orthorhombic NbP2Ta [Pmc21]; DFT-PBE; density 7.588 g/cm³; mean distance to the nearest neighbour 2.430 Å; lattice constant a 3.424 Å; lattice constant b 6.519 Å; lattice constant c 6.584 Å; mean distance from the P site to its 4 nearest neighbours 2.487 Å
monoclinic Co3Fe2Ni6Pt [Pm], (010) in-plane biaxial strain of +2%; DFT-PBEsol; lattice constant a 5.088 Å; lattice constant b 3.424 Å; lattice constant c 8.043 Å; density 10.41 g/cm³; mean distance to the nearest neighbour 2.462 Å; shortest distance from Co to its first shell of neighbours 2.447 Å
tetragonal HfLa2O6Pb [P4/mmm]; MACE-MPA-0 (machine-learned potential); volume 15.6 Å³/atom
hexagonal silicon dioxide (SiO2) [P6322], (0001) in-plane biaxial strain of +2.4%; DFT-PBEsol; mean electron mass 0.58 m_e; vs expt.: SiO2 (amorphous): electron mass 0.5 m_e (film, tunnelling effective mass, thermally grown thin oxide, Fowler-Nordheim tunnelling)
monoclinic C6NbTa4Ti [Cm]; PET-OMAD-S (machine-learned potential); lowest optical phonon at the zone centre (negative if imaginary) 100.2 cm⁻¹
ZrCrN2 [P-6m2]; PW91; theoretical band gap 0.00 eV
monoclinic AgCu7O4 [C2/m], (001) in-plane biaxial strain of +4.5%; DFT-r2SCAN; hole mass (harmonic mean over directions) 0.787 m_e
MoS4Zr, sheet; DFT-PBE; work function 6.11 eV
monoclinic GeO4Si [C2], P = 12 GPa; DFT-PBEsol; volume 11.7 Å³/atom
trigonal Ga2In2SSe3 [P3m1], (0001) in-plane biaxial strain of -2%; PBE+D3(BJ); lattice constant a 3.774 Å; lattice constant c 16.39 Å; density 5.244 g/cm³; mean distance to the nearest neighbour 2.522 Å; shortest distance from Se to its first shell of neighbours 2.478 Å; longest distance from Se to its first shell of neighbours 2.606 Å
orthorhombic Co3NiSi8 [Cmmm], +1% biaxial (001) strain at constant perpendicular cell length; DFT (LDA); mean distance to the nearest neighbour 2.299 Å; shortest distance from Co to its first shell of neighbours 2.296 Å; longest distance from Co to its first shell of neighbours 2.316 Å
rhombohedral GeSi [R3m], (0001) in-plane biaxial strain of -0.5%; PBE0; theoretical band gap 1.64 eV; vs expt.: Si0.5Ge0.5 (alloy, amorphous): optical gap 1.45 eV (film, hydrogenated a-Si,Ge:H, about 50 at.% Ge, glow discharge, Tauc plot)
wurtzite BP [P63mc], at 7.5 GPa; DFT-PBEsol; static permittivity 9.5; vs expt.: BP (phase not stated) at ambient pressure: static permittivity 11 (zero frequency)
hexagonal HfMoN2 [P-6m2], P = 9 GPa; DFT-PBE; volume 10.7 Å³/atom
β-hafnium; optB88-vdW; volume 22.1 Å³/atom; vs expt.: Hf (P63/mmc): volume 22.38 Å³/atom (diffraction)
Cu [Fm-3m]; CHGNet 0.3.0 (machine-learned potential); volume 11.8 Å³/atom; vs expt.: volume 11.79 Å³/atom (293 K, diffraction)
scandium(III) telluride (Sc2Te3), sheet; DFT-r2SCAN; electron affinity 4.76 eV
h-BN [P63/mmc], +3.6% uniaxial strain along [1-100], other dimensions held; r²SCAN+rVV10; theoretical smallest direct gap 3.951 eV; vs expt.: BN (hexagonal (h-BN), P63/mmc): smallest direct gap 6.4 eV (film, 300 K, photocurrent spectroscopy)
Ag8SeS3 [Pm-3m]; AM05; energy of formation 0.04 eV/atom
tetragonal AsKMg [P4/nmm]; DFT-PBEsol; density 2.909 g/cm³; mean distance to the nearest neighbour 2.954 Å; lattice constant a 4.524 Å; lattice constant c 7.716 Å; mean distance from the As site to its 4 nearest neighbours 2.712 Å; vs expt.: a = 4.546, c = 7.716 Å
hexagonal germanium monoselenide (GeSe) [P63/mmc]; rev-vdW-DF2; volume 22.9 Å³/atom; vs expt.: GeSe (Pnma): volume 22.91 Å³/atom (diffraction)
WGe2 [I4/mmm]; RPBE; density of states within about 0.2 eV of the Fermi level 0.302 states/eV per atom; mean Fermi velocity 4.526 10⁵ m/s
Cu4In3GaO8 [P2/m], at 3 GPa; DFT-PBE; mean electron mass 0.49 m_e
tetragonal O8SiTiZr2 [I-4m2], (001) in-plane biaxial strain of -1%; DFT-PBE; strain normal to the (001) plane 0.705 %
tetragonal sodium niobium oxide [P4/mbm]; HSE06@PBE; theoretical band gap 3.58 eV; vs expt.: NaNbO3 (Pbcm): band gap 3.4 eV (photoconductivity)
tetragonal BrClInNa [P4mm]; MACE-MPA-0 (machine-learned potential); volume 31.3 Å³/atom
tungsten telluride (WTe2), sheet, both in-plane lattice constants changed by -0.75%; SevenNet-0 (machine-learned potential); energy relative to the unstrained cell 1.417 meV/atom; mean in-plane stress, positive in tension -0.842 N/m
trigonal Mo2STe3 [P3m1], (0001) in-plane biaxial strain of +2%; rev-vdW-DF2 (remark: doubtful); energy relative to the unstrained cell 9.057 meV/atom
orthorhombic Lu3O7Ta [C2221]; DFT-PBEsol; energy of formation -3.45 eV/atom
tetragonal Ag2Sc [I4/mmm]; DFT-PBEsol (remark: without LO-TO splitting); top optical phonon 220 cm-1
cubic NbNiSi [F-43m]; revPBE (remark: without LO-TO splitting); top optical phonon 297 cm-1
orthorhombic calcium orthoplumbate (Ca2PbO4) [Pbam]; RPBE; volume 15.0 Å³/atom; vs expt.: volume 13.73 Å³/atom (diffraction)